According to r²SCAN, Mn6Co5Ga (Cmmm, no. 65) has a magnetic moment of 2.26 μB per atom. At the SevenNet-0 (machine-learned potential) level, the (11-20) surface of RbGeSbBr6 (P312) (7.2 Å film) shows a surface energy of 0.03 J/m². According to PBEsol, ScHfRuCo (P4mm, no. 99) (remark: doubtful) has a largest spin moment on one atom of 0.331 μB. According to PBEsol, the neutral As vacancy (V_As) (next to 3 Hf and 3 Zr) in Hf3ZrSb2As2 (P3m1, no. 156) (32-atom cell, chemical potentials of the pure elements) has a formation energy of 4.33 eV. At the SCAN level, a (010) slab of AcLaS4 (Cm, no. 8) (7.7 Å thin film) shows an ionization energy of 4.53 eV. At the r2SCAN+SOC level, La2RuPt3P4 (P-4m2, no. 115) shows a density of states within about 0.4 eV of the Fermi level of 0.436 states/eV per atom. At the PBEsol level, Y2NiAl4Si2 (C2/m, no. 12) shows a density of states within about 0.4 eV of the Fermi level of 0.322 states/eV per atom. At the PBEsol level, Ti2Ag5 (I4/mmm) (remark: without LO-TO splitting) shows a highest zone-center phonon of 301 cm⁻¹. According to AM05, CaNiIn2 (Cmcm, no. 63) (remark: doubtful: it includes the strain energy of another functional's geometry) has a formation energy of -0.36 eV per atom. At the PBEsol level, Co-site Rh (Rh_Co) in ZrIrCo4 (F-43m, no. 216) (on 1 of 16 sublattice sites) shows a substitution energy of 0.24 eV. At the HSE06 level, Cs3Bi3S3Te2Se (Cm, no. 8) shows a theoretical band gap of 1.78 eV. At the LDA level, Ge-site Re (Re_Ge) in cristobalite-like germanium diselenide (I-42d, no. 122) (on 1 of 10 sublattice sites) shows a net spin moment of the cell of 0.967 μB and a largest spin moment on one atom of 0.458 μB. According to PBEsol, Hf2TiVO8 (Imm2, no. 44) (remark: doubtful: the cell and its end members may not have kept one structure) has an energy of mixing from HfVO4 and HfTiO4 in the I41md structure of 14.67 meV/atom. According to r²SCAN, ScNi2Au (P4/mmm, no. 123) (remark: doubtful) has a density of states within about 0.4 eV of the Fermi level of 0.340 states/eV per atom. According to r²SCAN, the (101) surface of Fe5Ir (P4/mmm) (10.7 Å film) has a density of states within about 0.2 eV of the Fermi level of 0.563 states/eV per atom, a spin polarisation near the Fermi level of -41.98 % and a largest spin moment on one atom of 3.304 μB. According to r²SCAN, B substituting for Zn in BeZnTe2 (I-42d) (1 in 8) has a lattice constant a of 5.875 Å, a lattice constant c of 11.56 Å, a mean distance from the doped site to its 4 nearest neighbours of 2.446 Å and a change in volume per atom of -1.891 %. At the HSEsol level, a (10-10) slab of Mo2CoNi2Si4 (P-3m1, no. 164) (6.5 Å thin film) shows a theoretical band gap of 0.00 eV. According to r²SCAN, the neutral Sb vacancy (V_Sb) (site 5 of 8) in InGa3Sb4 (R3m, no. 160) (48-atom cell, chemical potentials of the pure elements) (remark: doubtful) has a formation energy of 2.10 eV. According to PBEsol, Ti-site Mo (Mo_Ti) in Ti2Co3Ni (R-3m, no. 166) (on 1 of 8 sublattice sites) has a spin polarisation near the Fermi level of -9.72 %, a net spin moment of the cell of 4.253 μB and a largest spin moment on one atom of 0.423 μB. At the HISS level, a (110) slab of SnSSe (F-43m, no. 216) (9.4 Å thin film) shows an electron affinity of 4.81 eV. At the rMS-RPBEl level, a neutral Se vacancy (next to 3 Hf) in a sheet of Hf2TaSe6 (27-atom cell) (remark: doubtful) shows a density of states within about 0.4 eV of the Fermi level of 0.374 states/eV per atom. According to vdW-DF2, the neutral Si vacancy (V_Si) (site 4 of 7) in PdNi7GeSi7 (Pm, no. 6) (32-atom supercell) has a density of states within about 0.4 eV of the Fermi level of 0.316 states/eV per atom. At the MEAM (force field) level, a (100) slab of Co3Pt (I4/mmm, no. 139) (9.0 Å thin film) shows a surface energy of 2.28 J/m². According to PBEsol, Ag2AuVS4 (I-42m, no. 121) has a volume of 21.0 Å³ per atom. According to PBEsol, the neutral Al vacancy (V_Al) in RuPtAl2 (P4/mmm, no. 123) (32-atom supercell) has a density of states within about 0.4 eV of the Fermi level of 0.199 states/eV per atom. At the r²SCAN level, a neutral O self-interstitial (O_i) in Sr2CuP2O8 (C2/m, no. 12) (26-atom supercell) (remark: not the ground state) shows a largest shift of a host atom of 1.152 Å. According to MACE-MPA-0 (machine-learned potential), MgSe2 (C2/m, no. 12) has a formation energy of -0.75 eV per atom. According to PBEsol, a neutral Ge-on-Al antisite defect (Ge_Al) (11-fold site) in PdAl6Ge2 (P31m, no. 157) (27-atom supercell) has a mean outward shift of the defect site's first shell of neighbours of 0.027 Å and a largest shift of a host atom of 0.091 Å. According to PBEsol, Zr-site Nb (Nb_Zr) (8-fold site) in Mn5Si3-type Zr5Si3 (on 1 of 20 sublattice sites) has a density of states within about 0.4 eV of the Fermi level of 0.523 states/eV per atom. Measurements on Tl2HgSnSe4 (I-42m) find a band gap of 1.26 eV. According to r²SCAN, Tl2HgSnSe4 (I-42m, no. 121) has a theoretical widest gap near the Fermi level of 1.041 eV and a theoretical gap between filled and empty levels of 1.041 eV. According to LDA, Sc9ZrAl2 (P4/mmm, no. 123) has a density of states within about 0.4 eV of the Fermi level of 1.341 states/eV per atom. According to r2SCAN+rVV10, Ir4Pt4Cu3Ni3 (P1) has a theoretical band gap of 0.00 eV.